DFT results

We ran DFT (r2SCAN) on Ti substituting for Sb (6-fold site) in Sb4Te3 [R-3m] (1 in 16) (remark: doubtful: the moment doesn't fit the electron count, so bands are partly filled on this k-mesh) and found that its net magnetic moment of the simulation cell (spin only) is 1.158 μB and its largest local spin magnetic moment μ_spin is 1.037 μB.
We ran vdW-DF2 on sulfur substituting for oxygen (S_O) (next to 2 Ni) in Y₂Ni₂O₇ [Fd-3m] (1/28 substitution) (remark: doubtful: it includes the strain energy of another functional's geometry) and found that its ΔE_sub is 3.23 eV.
When zinc substituting for gallium (Zn_Ga) (next to 1 Ga and 3 Pt) in Y₃PtGa₃ [P-1] (1/12 substitution) is calculated with PET-OMAD-S (machine-learned potential), the ΔE_sub is 0.58 eV.
When aluminum substituting for zinc (Al_Zn) (site 4 of 7) in Zn₇S₄Se₃ [Cm] (1/14 substitution) is calculated with DFT (r2SCAN), the lattice constant a is 17.08 Å, the lattice constant b is 3.914 Å, the unit-cell parameter c is 9.606 Å, the avg. dopant–NN distance (4 neighbors) is 2.379 Å and the relative change in volume per atom is 1.850 %.
When the (11-20) surface of VMo2C2 [R-3m] (8.9 Å film) is calculated with r²SCAN+SOC, the DOS within ~0.2 eV of E_F is 0.621 states/eV per atom.
We ran SCAN+rVV10 on Y₃Sc₃In₂N₈ [P2/m] and found that its calculated widest gap in the density of states around E_F is 1.175 eV and its calculated energy gap between occupied and unoccupied states is 1.175 eV.
We ran DFT (r2SCAN) on tungsten substituting for zirconium (W_Zr) in ZrPdAg [P4/nmm] (1/8 substitution) and found that its lattice constant a is 3.363 Å, its unit-cell parameter c is 9.486 Å, its avg. dopant–NN distance (14 neighbors) is 3.056 Å and its relative change in volume per atom is -1.907 %.
When a sheet of InGaSSe [Cm] (2 layers) is calculated with HSE06@PBE, the calculated E_g is 2.29 eV.
When SnH2F2 [P21] is calculated with HSE06+D3(BJ), the calculated minimum direct energy gap is 5.031 eV.
When Zn substituting for Ga in In6Ga2PtO8 [Fm-3m] (1 in 4) is calculated with hybrid DFT (HSE06), the calculated widest gap in the density of states around E_F is 1.345 eV, the calculated energy gap between occupied and unoccupied states is 0.000 eV, the net magnetic moment of the simulation cell (spin only) is 1 μB and the largest local spin magnetic moment μ_spin is 0.042 μB.
When the (11-20) surface of WMo2AlN4 [P3m1] (7.4 Å film) is calculated with r²SCAN+SOC, the workfunction is 3.83 eV.
We ran DFT (r2SCAN) on Mg2ZrAgAuGa2 [P2/m] and found that its calculated E_g is 0.00 eV.
We ran DFT (PBEsol) on ordered W₀.₅Mo₀.₅Ru₃ [P-3m1] and found that its frequency of the lowest Γ-point optical mode (negative values denote imaginary frequencies) is 98.59 cm^-1.
When Y₆PtZn₅ (010) [Cmmm] (22.3 Å thick) is calculated with r²SCAN+SOC, the calculated E_g is 0.00 eV.
In experiments on Co2B (I4/mcm), the ordered moment is 0.8 μB (tetragonal CuAl2-type, for Co). We ran DFT (PBEsol) on dicobalt boride [I4/mcm] and found that its DOS within ~0.4 eV of E_F is 1.058 states/eV per atom, its spin polarization around the Fermi energy is -47.57 % and its largest local spin magnetic moment μ_spin is 0.961 μB.
We ran HSE03 on ordered Zr₀.₈Ti₀.₂N (110) [I4/m] (5.0 Å thick) (remark: doubtful: it includes the strain energy of another functional's geometry) and found that its surface formation energy is 2.28 J m-2.